trirutile iron tellurate, Se dopant on a Te site, 1 in every 4 substituted
functional: DFT (PBE)
remark: not the ground state
density of states within about 0.4 eV of the Fermi level: 0.479 states/eV per atom
spin polarisation near the Fermi level: -37.30 %
net spin moment of the cell: 28.18 μB
largest spin moment on one atom: 3.521 μB

cubic ordered AlSb0.25P0.75 (P-43m)
functional: DFT (PBEsol)
mean electron mass: 0.23 electron masses

Zr2CSn MAX phase, Si dopant on a C site, 1 in every 8 substituted
functional: DFT (PBEsol)
remark: doubtful: it includes the strain energy of another functional's geometry
substitution energy: 2.22 eV

tetragonal MgTaNbO6 (101) surface (P-42_1m), 8.4 Å thick film
functional: hybrid DFT (HSE06)
ionization potential: 8.87 eV

trigonal AlB3N4 (11-20) surface (P3m1), 6.8 Å thick film
functional: DFT (PBE)
mean distance to the nearest neighbour: 1.550 Å
distance between the film's outermost nuclei: 6.115 Å
shortest distance between two atoms: 1.413 Å

orthorhombic Ni2GeNb (100) surface (Pmmn), 8.0 Å thick film
functional: DFT (PBE)
density of states within about 0.2 eV of the Fermi level: 1.031 states/eV per atom

Pt2HgSe3 (P-3m1)
functional: DFT (r2SCAN)
density of states within about 0.4 eV of the Fermi level: 0.162 states/eV per atom

rhombohedral ordered HgS0.5Te0.5 (11-20) surface (R3m), 4.4 Å thick film
functional: DFT (r2SCAN)
ionization potential: 5.47 eV

hexagonal Y4SbAsS3 (P-6m2)
functional: optB88-vdW
remark: doubtful: differences from other cells or methods may come from unequal k-meshes, smearings or other settings
bulk modulus: 65 GPa

monoclinic ZrHf5N6 (C2/m)
functional: DFT (PBE)
volume: 11.7 Å³ per atom

trigonal CoTe2 (cobalt ditelluride) (P-3m1), nanosheet, 2-layer slab
functional: rev-vdW-DF2
mean distance to the nearest neighbour: 2.535 Å
height between the outermost atoms: 8.356 Å
mean spacing of the layers: 5.583 Å

tetragonal NaScPd2 (P4/mmm)
functional: PET-OMAD-S (machine-learned potential)
volume: 18.4 Å³ per atom

kotulskite (palladium monotelluride)
functional: DFT (r2SCAN)
lattice constant a: 4.182 Å
lattice constant c: 5.744 Å
experimental value: a = 4.152, c = 5.672 Å (powder XRD)

tetragonal In3Ga2AlAs6 (P-4m2)
functional: DFT (r2SCAN)
computed widest gap near the Fermi level: 0.604 eV
computed gap between filled and empty levels: 0.604 eV

rhombohedral ordered In0.5Ga0.5S (R3m), nanosheet, 1L
functional: DFT (PBEsol)
remark: doubtful
ionization potential: 6.52 eV

rhombohedral Li2RhPtGa4 (R-3m), neutral C interstitial defect, 32-atom host supercell, chemical potentials taken from the elemental phases
functional: r2SCAN+rVV10
remark: doubtful
defect formation energy: 3.23 eV

orthorhombic Mo2RuIrO8 (Cmmm), neutral vacancy on the O sublattice (next to 1 Ir and 2 Mo), periodic cell with 24 atoms
functional: DFT (PBE)
mean outward shift of the defect site's first shell of neighbours: -0.390 Å
largest shift of a host atom: 0.545 Å

C16 Zr2Fe
functional: DFT (PBEsol)
lattice constant a: 6.177 Å
lattice constant c: 5.649 Å
experimental value: a = 6.369, c = 5.591 Å (powder X-ray diffraction)

NiFe, film with its surfaces parallel to the (101) planes, thickness ≈ 10 Å, indexed as {111} in the underlying cubic cell, Mn substituted for the outermost Fe
functional: DFT (r2SCAN)
density of states within about 0.2 eV of the Fermi level: 0.633 states/eV per atom
spin polarisation near the Fermi level: -51.91 %
largest spin moment on one atom: 3.762 μB

tetragonal ordered Ga0.8Al0.2P (I-4m2)
functional: DFT-LDA
remark: doubtful
mean electron mass: 0.37 electron masses

GaAl2Sb3, film with its surfaces parallel to the (11-20) planes, thickness ≈ 9 Å, indexed as {110} in the underlying cubic cell, Bi substituted for the outermost Sb
functional: PBE+D3(BJ)
electron affinity: 3.57 eV

scheelite-type zirconium silicate (001) surface, 5.3 Å thick film
functional: RPBE
electron affinity: 3.34 eV

fluorite-type CoSi2 (Fm-3m), neutral Si-on-Co antisite, 24-atom cell
functional: BLYP
density of states within about 0.4 eV of the Fermi level: 0.248 states/eV per atom

ordered AsSbSe0.5Te2S0.5, nanosheet
functional: MACE-MPA-0 (machine-learned potential)
energy of formation: -0.09 eV per atom

NbN (I41md), (110) surface, 7.1 Å film
functional: BLYP
ionization potential: 2.17 eV

tetragonal ordered Cd0.6Hg0.4Te (100) surface (I-4m2), 6.9 Å thick film
functional: DFT (PBEsol)
mean distance to the nearest neighbour: 2.779 Å
distance between the film's outermost nuclei: 5.054 Å
shortest distance between two atoms: 2.767 Å

InPbTe2 (R-3m)
functional: DFT-LDA
density of states within about 0.4 eV of the Fermi level: 0.403 states/eV per atom

monoclinic PdP2 (palladium diphosphide) (C2/c), Si dopant on a P site, with 6.25% silicon
functional: DFT (PBEsol)
lattice constant a: 6.774 Å
lattice constant b: 5.877 Å
lattice constant c: 5.881 Å
mean distance from the doped site to its 4 nearest neighbours: 2.309 Å
change in volume per atom: -0.121 %

trigonal BaSr2Ti3O9 (P-3m1), neutral vacancy on the Ti sublattice (site 1 of 2), periodic cell with 30 atoms
functional: DFT (PBEsol)
mean outward shift of the defect site's first shell of neighbours: 0.128 Å
largest shift of a host atom: 0.166 Å

TiW (Pm-3m)
functional: PW91
density of states within about 0.4 eV of the Fermi level: 1.481 states/eV per atom

cubic CrFeCoZn (110) surface (F-43m), 4.1 Å thick film
functional: DFT-LDA
remark: doubtful: it includes the strain energy of another functional's geometry
surface energy: 2.43 J/m²

tetragonal FeCo2Zn (P4/mmm)
functional: PET-OMat-S (machine-learned potential)
remark: without LO-TO splitting
top optical phonon: 280 cm⁻¹